DFT results

* MgTiGeO5 (Amm2), Ag substituting for Mg (site 2 of 2), 1 in 6: PBEsol a 9.970 angstrom, b lattice parameter 3.659 angstrom, c-axis lattice parameter 9.856 angstrom, doped-site bond distance d_avg, averaged over the 6 nearest neighbours 2.269 angstrom, ΔV_atom/V_atom 1.668 %
* NbMn2Al (Fm-3m), neutral manganese-on-aluminum antisite (Mn_Al), 32-atom cell, from the pure elements: PBE (remark: doubtful) ΔE_f 1.4 eV
* TaNiSi (1 1 0) (F-43m), 9.9 Å film: WC (remark: doubtful: it includes the strain energy of another functional's geometry) surface energy 2.2 J/m²
* SiC (11-20) (R-3m), 4.6 Å film: HSE06 computed bandgap energy 0.0 eV; vs lab value: bulk SiC (hexagonal, P63mc): band gap 3.26 eV
* Cd5SSe4 (R3m), aluminum atom occupying a cadmium lattice site (Al_Cd) (site 1 of 5), 20% Al: LDA computed energy gap between occupied and unoccupied states 0.000 eV
* C2As2Te (P-3m1): r2SCAN+D3(BJ) cell volume per atom 16 Å³/atom
* Sb6STe8 (C2/m): PET-OMat-S+D3(BJ) (machine-learned potential) (remark: without LO-TO splitting) highest Γ-point phonon frequency 170 1/cm
* Mo7RuN8 (P-3m1): PBEsol a 2.834 angstrom, c-axis lattice parameter 22.55 angstrom
* L12 La3In (1 1 1) (Pm-3m), 11.7 Å film: PBE mean NN distance 3.428 angstrom, slab thickness d between the centres of the outermost atoms 8.756 angstrom, minimum interatomic distance 3.402 angstrom
* VCoSi, (110)-oriented film, about 12 Å thick (on the ordered crystal's own axes), with Ti for the outermost Si: LDA net spin moment 0.0 μB per atom
* ScInN2 (C2/m): r2SCAN computed minimum vertical band gap 1.848 eV
* Li2TiWO6 (R3), neutral W vacancy, 40-atom cell, from the pure elements: PBEsol (remark: doubtful: it includes the strain energy of another functional's geometry) ΔE_f 12.3 eV
* CoNiSi4 (R-3m): LAK electronic DOS in a window of about ±0.4 eV centered on the Fermi energy 0.168 states/eV per atom
* Ge2SiN4 (P2_1/m): PBE+D3(BJ) computed largest eigenvalue gap in the neighborhood of the Fermi level 2.966 eV, computed energy gap between occupied and unoccupied states 2.966 eV
* Sc2GaN3 (P-3m1): PBE (remark: doubtful: it includes the strain energy of another functional's geometry) formation energy from the elements -1.2 eV atom⁻¹
* Ti3Co3SiGe2 (P-6): revPBE net spin moment 0.1 μB per atom
* TaMnFe4 (P6_3mc): revPBE electronic DOS in a window of about ±0.4 eV centered on the Fermi energy 1.024 states/eV per atom, spin polarisation of the electronic states near the Fermi level 0.18 %, largest local spin magnetic moment μ_spin 3.189 μB
* Cd3SSe2 (Cmc2_1): PBE a 4.323 angstrom, b lattice parameter 22.49 angstrom, c-axis lattice parameter 7.046 angstrom, density 5.113 g cm⁻³, mean NN distance 2.625 angstrom, minimum interatomic distance 2.572 angstrom
* Rb4HCl3 (P4/mmm): PET-MAD-S 1.6 (machine-learned potential) softest optical mode frequency at q = 0 (negative if unstable) 30.61 1/cm
* Ge4S2SeTe (Pm), sheet, 2 layers: HSE06@PBE (remark: doubtful) VBM depth below vacuum 4.6 eV
* WMoSe4 (P-6m2), under -1.2% of biaxial strain in the (0001) plane: r2SCAN+rVV10 computed largest eigenvalue gap in the neighborhood of the Fermi level 0.918 eV, computed energy gap between occupied and unoccupied states 0.918 eV; vs lab value: Mo0.5W0.5Se2 (monolayer, P63/mmc): optical gap 1.63 eV (monolayer, 12 K, photoluminescence)
* MgAl3B8 (Pmmm), neutral aluminum monovacancy (V_Al) (site 1 of 2), 48-atom cell, from the pure elements: LDA (remark: doubtful: it includes the strain energy of another functional's geometry) ΔE_f 1.0 eV
* WMoS2Se2 (Cm): GLLB-SC computed bandgap energy 1.4 eV; vs lab value: WMoS2Se2 (alloy, P63/mmc): optical gap 1.74 eV (nanostructure, UV-Vis absorbance)
* Nb3Mo3Al2 (Pmm2): SCAN (remark: doubtful) electronic DOS in a window of about ±0.4 eV centered on the Fermi energy 0.783 states/eV per atom